Calculated properties

Q: What does r2SCAN+D3(BJ) give for Hf2VS6 in R-3 (at 1 GPa)?
A: The average volume per atom is 20.0 Å3/atom.

Task: estimate the MS-B86bl result for CaNb2Se6 in C2/m.
Answer: average volume per atom 28.9 Å3/atom

Task: estimate the GFN1-xTB (tight binding) result for ordered Zr0.5Ti0.5MoS4 in P-6m2, No. 187 (remark: doubtful: it relaxed to a cell whose proportions differ from the given one's by over 8%).
Answer: average volume per atom 18.4 Å3/atom

Task: estimate the vdW-DF-cx result for ZnCs2CdF6 in P4/mmm (at 3 GPa).
Answer: average volume per atom 15.7 Å3/atom

Q: What does r2SCAN+D3(BJ) give for antimony(V) chloride in P6_3/mmc, No. 194 (pressure: 1 GPa)?
A: The average volume per atom is 28.6 Å3/atom.
Experiment gives SbCl5 (P63/mmc) at ambient pressure a volume of 32.43 Å³/atom (diffraction).

Task: estimate the r2SCAN+D3(BJ) result for C18H12N4 in P-1, No. 2 (pressure: 0.5 GPa).
Answer: average volume per atom 10.1 Å3/atom
Experimentally, C18H12N4 (P-1) at ambient pressure has a volume of 11.19 Å³/atom (295 K, diffraction).

Q: What does r²SCAN give for Sr2BiSbO6 in R-3, No. 148 (pressure: 4 GPa)?
A: The average volume per atom is 14.4 Å3/atom.

Q: What does HSE give for IrFe8 in I4/mmm, No. 139 (remark: doubtful: it relaxed to a cell whose proportions differ from the given one's by over 8%)?
A: The average volume per atom is 13.0 Å3/atom.

Q: What does HSE06+D3 give for C13H16Ru in P2_12_12_1, No. 19?
A: The average volume per atom is 8.6 Å3/atom.
Experimentally, C13H16Ru (P212121) has a volume of 8.90 Å³/atom (150 K, diffraction).

Q: What does SevenNet-0 (machine-learned potential) give for Zr4PtIn3 in P4/mmm, No. 123?
A: The average volume per atom is 21.4 Å3/atom.

Q: What does HSE give for Fe4C2AsSe in P-6m2, No. 187 (remark: doubtful: it relaxed to a cell whose proportions differ from the given one's by over 8%)?
A: The average volume per atom is 12.5 Å3/atom.

Q: What does PET-OMat-S+D3(BJ) (machine-learned potential) give for stannic sulfide in P-6m2, No. 187?
A: The average volume per atom is 25.1 Å3/atom.

Task: estimate the MACE-MPA-0+D3(BJ) (machine-learned potential) result for PNO2F6 in C2/m, No. 12 (ε_biax = +1% in the (001) plane).
Answer: average volume per atom 13.1 Å3/atom

Task: estimate the EAM (force field) result for Zr5Cu3 in P4/mmm, No. 123 (ε_biax = +1% in the (001) plane).
Answer: average volume per atom 19.2 Å3/atom

Task: estimate the HSEsol result for ordered Zn0.5Cd0.25Hg0.25Se in I-42m, No. 121.
Answer: average volume per atom 25.1 Å3/atom

Q: What does BEEF-vdW give for TiPtS2Se2 in P-3m1, No. 164 (ε_biax = -1.5% in the (11-20) plane)?
A: The average volume per atom is 22.6 Å3/atom.

Task: estimate the MACE-MPA-0 (machine-learned potential) result for Ca2Sc2O5 in C2/m, No. 12.
Answer: average volume per atom 13.3 Å3/atom

Task: estimate the WC result for Sb2Al3PAs4 in Imm2, No. 44.
Answer: average volume per atom 26.6 Å3/atom

Task: estimate the DFT-LDA result for V2CrMn in P4/mmm, No. 123.
Answer: average volume per atom 11.4 Å3/atom

Task: estimate the PET-OMat-S (machine-learned potential) result for CoPt3 in P4/nmm, No. 129.
Answer: average volume per atom 14.5 Å3/atom
Measurements on CoPt3 (Pm-3m) find a volume of 14.06 Å³/atom (diffraction).

Task: estimate the r²SCAN result for MgLa2SiO6 in R-3, No. 148 (ε_biax = -3.6% in the (0001) plane).
Answer: average volume per atom 10.5 Å3/atom

Q: What does rev-vdW-DF2 give for ordered BiSbSe0.5Te2.5 in Cm, No. 8 (remark: doubtful: it relaxed to a cell whose proportions differ from the given one's by over 8%)?
A: The average volume per atom is 32.7 Å3/atom.

Task: estimate the r²SCAN result for BaHgZn2 in R3m (remark: doubtful).
Answer: average volume per atom 26.6 Å3/atom

Task: estimate the GGA-PBEsol result for Lu4CS3 in Cmmm, No. 65.
Answer: average volume per atom 17.9 Å3/atom

Task: estimate the GGA-PBEsol result for WCo in Pm-3m (remark: not the ground state).
Answer: average volume per atom 13.1 Å3/atom

Task: estimate the HSE result for CaNiF6 in R-3.
Answer: average volume per atom 13.6 Å3/atom

Q: What does GGA-PBEsol give for ordered In0.8Al0.2As in Cm, No. 8?
A: The average volume per atom is 27.1 Å3/atom.

Q: What does GGA-PBEsol give for Ag5SbO4Se in P4/nmm, No. 129?
A: The average volume per atom is 16.6 Å3/atom.

Task: estimate the DFT-LDA result for ordered In0.5Al0.5N in P3m1, No. 156.
Answer: average volume per atom 12.7 Å3/atom

Task: estimate the r2SCAN+D3(BJ) result for H8TiN2F6 in P-3m1, No. 164.
Answer: average volume per atom 8.1 Å3/atom
Experiment gives it a volume of 8.39 Å³/atom (diffraction).

Task: estimate the GGA-PBEsol result for VCuO2 in P63/mmc.
Answer: average volume per atom 9.9 Å3/atom

Task: estimate the MACE-MPA-0 (machine-learned potential) result for Ta4WC4 in I4/m, No. 87.
Answer: average volume per atom 12.0 Å3/atom